DFT results

In2GaP2As (Immm) (at 5 GPa) was studied in PET-OMat-S (machine-learned potential), where its mean atomic volume equals 19.3 A^3/atom. Within PET-OMAD-S (machine-learned potential), V2Pt3 (Immm) (at 4.5 GPa) is found to have a mean atomic volume of 13.8 A^3/atom. Within PBEsol+D3(BJ), antifluorite Mg2C is found to have a mean atomic volume of 12.8 A^3/atom. Within DFT (PBEsol), Ti3Ga4 (Immm) (+1% uniaxial strain along [100]) is found to have a mean atomic volume of 15.5 A^3/atom. Br (C2/m) was studied in PET-OMat-S+D3(BJ) (machine-learned potential), where its mean atomic volume equals 33.1 A^3/atom. In the lab, Br (Cmce) shows a volume of 32.57 Å³/atom (123 K, diffraction). Within N12, MgTaRu2 (Fm-3m) is found to have a mean atomic volume of 14.8 A^3/atom. Within PET-MAD-S 1.6 (machine-learned potential), SiSn (P4122) is found to have a mean atomic volume of 27.0 A^3/atom. LaIr2SnSi (I4mm) was studied in DFT (r2SCAN), where its mean atomic volume equals 19.8 A^3/atom.